Calculations on Li3N (lithium nitride) in Pm-3m, No. 221 with r2SCAN yield a formation energy from the elements of -0.44 eV/atom. As measured, Li3N (P6/mmm) has a formation enthalpy of -166.1 kJ/mol (powder, high-temperature oxide melt drop solution calorimetry).

With r2SCAN, we obtain for FePrO4 in Cmc21, No. 36 a formation energy from the elements of -2.25 eV/atom.

With HSE06, we obtain for BiDyO4 in I41/a, No. 88 a formation energy from the elements of -2.01 eV/atom.

Calculations on TiV4C in P4/nmm with r2SCAN yield a formation energy from the elements of -0.34 eV/atom.

With r2SCAN, we obtain for Pt2LaO4 in I41/a, No. 88 a formation energy from the elements of -1.78 eV/atom.

Calculations on Li4Bi2O in Cmmm with vdW-DF3-opt2 yield a formation energy from the elements of -1.05 eV/atom.

Calculations on Sc2BiTe3 in P-3m1, No. 164 with r2SCAN+D4 yield a formation energy from the elements of -1.15 eV/atom.

Calculations on ScZrSb2 in P4/mmm with r2SCAN+rVV10 yield a formation energy from the elements of -0.93 eV/atom.

With r2SCAN+rVV10, we obtain for Mg3Rb2Te4 in C222, No. 21 a formation energy from the elements of -1.16 eV/atom.

Calculations on Ga5As5H5I2BrCl2 in Pmn21 with HSE06+D3 yield a formation energy from the elements of -0.40 eV/atom.

Calculations on Ir2Te5 in Pnnm, No. 58 with r2SCAN+rVV10 yield a formation energy from the elements of -0.26 eV/atom.

With r2SCAN+rVV10, we obtain for GaLu3Se2 in Immm, No. 71 a formation energy from the elements of -1.51 eV/atom.